We ran PET-MAD-S 1.6 (machine-learned potential) on LiBeSb (space group P63/mmc) and found that its formation energy is -0.26 eV/atom.

When Mn2OTe (space group #156) is calculated with RPBE, the formation energy is -0.48 eV/atom.

We ran PBEsol on Fe5Co4Ni (space group P4/mmm) and found that its formation energy is 0.00 eV/atom.

When tantalum disilicide (space group #225) is calculated with r2SCAN (remark: doubtful: it includes the strain energy of another functional's geometry), the formation energy is 0.48 eV/atom. In experiments on TaSi2 (P6222), the formation enthalpy is -116.8 kJ/mol.

We ran LDA on ordered Zr0.5Ti0.5O2 (space group #164) and found that its formation energy is -3.34 eV/atom. Experiment gives ZrTiO4 (alloy, Pbcn) a formation enthalpy of -2024 kJ/mol (298 K, oxide-melt solution calorimetry).

When matlockite PbFCl (space group P4/nmm) is calculated with revPBE+D3(BJ), the formation energy is -1.96 eV/atom. Experiment gives it a formation enthalpy of -534.7 kJ/mol (298 K).

When TiNbMn4 (space group #164) is calculated with PBE, the formation energy is -0.19 eV/atom.

When Pb6SSe3Te2 (space group Pm) is calculated with PET-OMAD-S (machine-learned potential), the formation energy is -0.47 eV/atom.

We ran SevenNet-0 (machine-learned potential) on pyrochlore Lu2Zr2O7 (space group Fd-3m) and found that its formation energy is -3.43 eV/atom.

We ran MACE-MPA-0+D3(BJ) (machine-learned potential) on YSc4N5 (space group Immm) and found that its formation energy is -2.03 eV/atom.

When InGaN2 (space group P-6m2) is calculated with MACE-MPA-0 (machine-learned potential), the formation energy is 0.04 eV/atom.

We ran SevenNet-l3i5 (machine-learned potential) on SrAg4Sb2 (space group #166) and found that its formation energy is -0.32 eV/atom.

When Ti4Cr2CN (space group #164) is calculated with PET-OMat-S (machine-learned potential), the formation energy is -0.52 eV/atom.

When Cs2YAsSe (space group P-6m2) is calculated with PET-OMat-S (machine-learned potential) (remark: doubtful: it relaxed to a cell whose proportions differ from the given one's by over 8%), the formation energy is -0.69 eV/atom.

When CaCdAsI (space group #25) is calculated with PBE, the formation energy is -0.77 eV/atom.

We ran PBE on Pb2SnTiO6 (space group #38) and found that its formation energy is -1.85 eV/atom.